Simulation summary

Y2Zr2Rh3 (R-3m, #166), -0.5% biaxial strain in the (0001) plane
functional: DFT-r2SCAN
volume: 21.3 Å³/atom

W2Ru5Ni (Amm2, #38), +1% biaxial strain in the (001) plane
functional: DFT-HSE06
calculated band gap: 0.00 eV

rutile MgF2 (P42/mnm), +3% biaxial strain in the (110) plane, other dimensions held
functional: DFT (LDA)
calculated smallest direct gap: 6.305 eV
observed: unstrained MgF2 (P42/mnm): band gap = 12.0 eV

barium fluorosilicate (R-3, #148), on the lattice of SrSiF6
functional: DFT-PBEsol
remark: doubtful
hole mass (harmonic mean over directions): 4.486 m_e

tetragonal bismuth titanate
functional: GW (G0W0@PBEsol)
calculated smallest direct gap: 3.003 eV

ordered MnCo2Ge0.75Si0.25 (R-3m, #166)
functional: DFT-PBEsol
volume: 11.2 Å³/atom

TiGa2 (Cmmm), -1.2% uniaxial strain along [010]
functional: PBEsol+DMFT
largest lasting moment of a d shell in the paramagnet: 0.099 μB
largest instantaneous moment of a d shell: 1.634 μB
mass enhancement of the quasiparticles: 1.141

Ti2S (P63/mmc, #194)
functional: DFT-r2SCAN
volume: 16.1 Å³/atom
observed: Ti2S (Pnnm): volume = 14.72 Å³/atom (diffraction)

K2SrCdSb2 (P-4m2, #115)
functional: DFT-PBEsol
electron effective mass: 0.10 m_e

GeSi2O6 (C222, #21), +1.6% biaxial strain in the (001) plane
functional: DFT-r2SCAN
lattice constant a: 5.201 Å
lattice constant b: 9.170 Å
lattice constant c: 5.544 Å
density: 2.824 g/cm³
mean distance to the nearest neighbour: 1.627 Å
shortest distance from Si to its first shell of neighbours: 1.612 Å

IrRhZnAl (P42/mmc, #131)
functional: mTASK
remark: doubtful
density of states within about 0.4 eV of the Fermi level: 0.271 states/eV per atom

B2S2O9 (C2, #5)
functional: HSE06+D3
calculated smallest direct gap: 9.539 eV
hole mass (harmonic mean over directions): 2.674 m_e